Computed values

Formula  System  Functional  Computed lowest direct band-gap energy E_dir [eV]  experiment
fluorite calcium fluoride  -1% uniaxial deformation along [110]  r²SCAN+D4  8.333  unstrained CaF2 (Fm-3m): smallest direct gap 12.1 eV (far-UV reflectance)